Calculated properties

With optB88-vdW, we obtain for NiAs-type NiSe a mean atomic volume of 15.6 A^3/atom. Measurements on it find a volume of 15.51 Å³/atom (diffraction).
With LDA, we obtain for Ge2Bi2Te5 (space group Cm, monoclinic) a mean atomic volume of 31.1 A^3/atom.
Calculations on Cu3Au5 (space group I4/mmm, tetragonal) (under uniaxial strain of -1.6% in the [110] direction) with PBEsol yield a mean atomic volume of 15.0 A^3/atom.
Calculations on Mo2SSe2Te (space group P3m1, trigonal) with rev-vdW-DF2 yield a mean atomic volume of 21.5 A^3/atom.
Calculations on B2 FeCo with PBE yield a mean atomic volume of 11.5 A^3/atom. Experiment gives FeCo (Pm-3m) a volume of 11.66 Å³/atom (diffraction).
With PET-OMat-S (machine-learned potential), we obtain for MnFe2CoNi8 (space group Pmm2, orthorhombic) (+1.6% biaxial strain parallel to (010)) a mean atomic volume of 11.2 A^3/atom.
Calculations on MgZnSi2N4 (space group P21) with PET-OMAD-S (machine-learned potential) yield a mean atomic volume of 10.5 A^3/atom.
Calculations on Ba2PbHfO6 (space group P4/mmm, tetragonal) with MACE-MPA-0 (machine-learned potential) yield a mean atomic volume of 15.6 A^3/atom.
Calculations on Ba2YNbO6 (space group Fm-3m, cubic) (-0.5% biaxial strain parallel to (111)) with PBE yield a mean atomic volume of 15.3 A^3/atom. When unstrained Ba2YNbO6 (Fm-3m) is measured, the volume is 14.99 Å³/atom (diffraction).
With PBEsol, we obtain for Cd2Zn3S4Se (space group R3m, rhombohedral) (at p = 1.5 GPa) a mean atomic volume of 21.6 A^3/atom.
Calculations on rock-salt LaAs (space group Fm-3m) (+1% uniaxial strain along [111]) with PBEsol yield a mean atomic volume of 28.6 A^3/atom. When unstrained LaAs (Fm-3m) is measured, the volume is 28.72 Å³/atom (diffraction).
With PBE+U, we obtain for Fe4MnO8 (space group C2/m, monoclinic) a mean atomic volume of 12.2 A^3/atom.
Calculations on Al2S3 (space group R-3c, rhombohedral) with PBEsol yield a mean atomic volume of 17.1 A^3/atom.
With MEAM (force field), we obtain for Co3Cu2 (space group P3m1, trigonal) a mean atomic volume of 11.4 A^3/atom.
Calculations on Hg3S2Te (space group C2, monoclinic) (ordered C2 structure with 27% unlike-atom pairs) with PBE+D3(BJ) yield a mean atomic volume of 26.3 A^3/atom.
With PBEsol, we obtain for PbTiN2 (space group P-6m2) a mean atomic volume of 15.1 A^3/atom.
Calculations on HoCo6Ge6 (space group P6/mmm, hexagonal) with PBE yield a mean atomic volume of 13.6 A^3/atom.
Calculations on Cu2InN (space group Cmcm, orthorhombic) with PBE yield a mean atomic volume of 17.7 A^3/atom.
With PET-MAD-S 1.6 (machine-learned potential), we obtain for galena (PbS) (space group Fm-3m) (started as rocksalt) a mean atomic volume of 26.8 A^3/atom. Experimentally, it has a volume of 26.15 Å³/atom (diffraction).
With r2SCAN, we obtain for B1 HfN a mean atomic volume of 11.5 A^3/atom. Measurements on it find a volume of 11.53 Å³/atom (diffraction).
Calculations on zinc-blende Si0.5Ge0.5 (space group F-43m, cubic) (under uniaxial strain of +2% in the [111] direction) with PBEsol yield a mean atomic volume of 21.7 A^3/atom.
With rigid-ion Morse (force field), we obtain for Li2CoGeO4 (space group P2/m) (+1% uniaxial strain along [010]) a mean atomic volume of 9.0 A^3/atom.
Calculations on MnFeNi6 (space group P4/mmm, tetragonal) (-1% biaxial strain parallel to (001)) with MACE-MPA-0 (machine-learned potential) yield a mean atomic volume of 11.2 A^3/atom.
Calculations on Ta2O5 (space group Pbam) with MACE-MPA-0 (machine-learned potential) yield a mean atomic volume of 17.4 A^3/atom. In the lab, Ta2O5 (Pmmm) shows a volume of 12.73 Å³/atom (diffraction).
Calculations on Ti2TaMo3 (space group Cmmm, orthorhombic) (-1% biaxial strain parallel to (001)) with PET-OMAD-S (machine-learned potential) yield a mean atomic volume of 15.6 A^3/atom.
Calculations on ordered Sn0.25Si0.75 (space group P3m1, trigonal) (under uniaxial strain of +0.8% in the [11-20] direction) with GFN1-xTB (tight binding) yield a mean atomic volume of 24.2 A^3/atom.
With PBE+D3(BJ), we obtain for HfReS2Te2 (space group P3m1, trigonal) a mean atomic volume of 22.5 A^3/atom.
With PBEsol, we obtain for AgAl3 (space group Cmmm, orthorhombic) (under uniaxial strain of +0.8% in the [010] direction) a mean atomic volume of 16.3 A^3/atom.
Calculations on Ta3Co20B6 (space group Fm-3m) with PBE yield a mean atomic volume of 10.1 A^3/atom.
With PW91, we obtain for Ca3SbN (space group Pm-3m, cubic) (under uniaxial strain of -2% in the [110] direction) a mean atomic volume of 22.6 A^3/atom. In experiments on unstrained Ca3SbN (Pm-3m), the volume is 22.87 Å³/atom (diffraction).
With PBEsol, we obtain for paraelectric LiNbO3 (under uniaxial strain of +1% in the [1-100] direction) a mean atomic volume of 10.6 A^3/atom. When unstrained LiNbO3 (R-3c) is measured, the volume is 10.29 Å³/atom (diffraction).
With PBE, we obtain for RuNiGeSi (space group P2_1, monoclinic) (under uniaxial strain of -0.5% in the [010] direction) a mean atomic volume of 13.1 A^3/atom.